PdSbSe (P213)
functional: DFT (PBE)
calculated band gap: 0.00 eV
experiment: PdSbSe (phase not stated): band gap 0 eV (a metal, no gap)

InGaAl2O6 (Cm)
functional: DFT (PBE)
remark: doubtful: the cell and its end members may not have kept one structure
energy of mixing from GaAlO3 and InAlO3 in the Cm structure: -25.11 meV/atom

Ti8Si7Ge (P2/m), neutral titanium vacancy (V_{Ti}) (site 2 of 4), 32 atoms/cell
functional: DFT (PBEsol)
density of states within about 0.4 eV of the Fermi level: 0.630 states/eV per atom

LaSbTe (P4/nmm), (100) surface plane, 8.7 Å thick film
functional: DFT (PBEsol)
surface energy: 0.80 J/m²

InAlO3 (R3c)
functional: HSE06 hybrid DFT
calculated smallest direct gap: 3.868 eV

Li2IrGa (F-43m)
functional: SevenNet-0 (machine-learned potential)
volume: 13.5 Å³ per atom
experiment: Li2IrGa (Fm-3m): volume 13.77 Å³/atom (diffraction)

CoGe2 (P-3m1), (10-10) surface, 13.1 Å film
functional: DFT (PBE)
density of states within about 0.2 eV of the Fermi level: 0.610 states/eV per atom

ScBiO2Se (Cmcm)
functional: rev-vdW-DF2
volume: 17.0 Å³ per atom

NiZnSn2 (P-3m1), (10-10) surface plane, 3.6 Å thick film
functional: DFT-LDA
density of states within about 0.2 eV of the Fermi level: 0.680 states/eV per atom

Hf2CN (C2/m), (010) surface plane, 6.5 Å thick film
functional: DFT (PBE)
surface energy: 3.16 J/m²

Zr2CN (Pmmm), O substituting for N, under +3% of biaxial strain in the (100) plane ({110} on the underlying cubic axes), 1 in 8
functional: DFT (PBE)
density of states within about 0.4 eV of the Fermi level: 0.268 states/eV per atom

CdHgS2 (P3m1), (11-20) surface plane, 6.3 Å thick film
functional: DFT-LDA
electron affinity: 4.38 eV

TiIr2NbO8 (Cmmm), fluorine at the oxygen position (F_{O}) (next to 2 Ir and 1 Ti), 1/16 substitution
functional: r2SCAN meta-GGA
lattice constant a: 6.567 Å
lattice constant b: 6.532 Å
lattice constant c: 6.229 Å
mean distance from the doped site to its 3 nearest neighbours: 2.109 Å
change in volume per atom: 1.054 %

La4S5O (Cm), (010) surface, 4.3 Å film
functional: PBE+D3(BJ)
remark: doubtful: it includes the strain energy of another functional's geometry
surface energy: 0.79 J/m²

quartz-type germanium oxide, (0001) surface plane, 5.8 Å thick film
functional: DFT-LDA
ionization energy: 8.18 eV

Zn2HfSnO6 (R3)
functional: DFT (PBEsol)
elastic constant C44: 76.53 GPa
Poisson's ratio (Hill average): 0.313
longitudinal speed of sound in a polycrystal: 6.157 km/s
transverse speed of sound in a polycrystal: 3.211 km/s
elastic Debye temperature: 475.5 K

MgHgI4 (P21/m), two-dimensional crystal, 2 ML
functional: HSE06@PBE
ionization energy: 6.75 eV

GeSb2Se4 (R3m), sheet, 1 layer
functional: r2SCAN+rVV10
remark: doubtful
ionization energy: 4.98 eV

Co2SbAsS2 (P21), (001) surface plane, 17.2 Å thick film
functional: DFT (PBE)
electron affinity: 4.50 eV

iron rhodium, thin (110)-oriented layer, about 10 Å thick, with indium in place of the outermost iron
functional: DFT (PBE)
magnetic moment: 1.31 μB per atom

manganese aluminum oxide spinel, iron at the manganese position (Fe_{Mn}), 1/8 substitution
functional: AM05
calculated widest gap near the Fermi level: 1.460 eV
calculated gap between filled and empty levels: 0.000 eV

HfZrCN (R3m), (11-20) surface, 4.9 Å film
functional: DFT (PBEsol)
work function: 3.43 eV

LaEuVPO8 (I-4m2)
functional: MS2
density of states within about 0.4 eV of the Fermi level: 0.441 states/eV per atom
spin polarisation near the Fermi level: 70.93 %
largest spin moment on one atom: 5.953 μB

vanadium metal (Im-3m), (311) surface plane, 5.0 Å thick film
functional: DFT (PBE)
density of states within about 0.2 eV of the Fermi level: 1.773 states/eV per atom